Calculated properties

crystal  space group  functional  result  lab value
CuTa  P6̄m2, No. 187  DFT (PBE)  near-Fermi-level density of states (DOS, window half-width ≈ 0.2 eV) 0.652 states/eV per atom; ⟨vF⟩ 4.723 10⁵ m/s  -
bcc elemental barium  -  PET-MAD-S 1.6 (machine-learned potential)  longitudinal wave speed cL in a polycrystal 2.194 km s⁻¹; polycrystalline transverse sound velocity 1.344 km s⁻¹; elastic-constant Debye temperature TD 111.0 K  longitudinal speed of sound 2.16 km/s, transverse speed of sound 1160 m/s, or 1.16 km/s (W type (bcc)), Debye temperature 111 K (calorimetric, limit T to 0 K)